Simulation summary

Within PBEsol, Sn₂CdMgO₆ in No. 31 is found to have a longest O bond length in the first coordination shell of 2.453 Å.
Within PET-OMat-S (machine-learned potential), face-centered cubic Nb is found to have a cell volume per atom of 18.9 A^3/atom. In the lab, Nb (Im-3m) shows a volume of 18.56 Å³/atom (diffraction).
Within PBEsol, TiWSi₂ in No. 44 (+1% strain along the [001] axis, no transverse cell relaxation) is found to have a density of electronic states g(E) within roughly 0.2 eV on either side of the Fermi level of 0.374 states/eV per atom, a mean Fermi velocity ⟨v_F⟩ of 5.012 10⁵ m/s, a total energy per atom referenced to zero strain of 0.952 meV per atom and an applied uniaxial stress (σ > 0 for tension) of 2.348 GPa.
Within r²SCAN, PdCoFe₂ in No. 123 (remark: doubtful: it relaxed to a cell whose proportions differ from the given one's by over 8%) is found to have a cell volume per atom of 12.8 A^3/atom.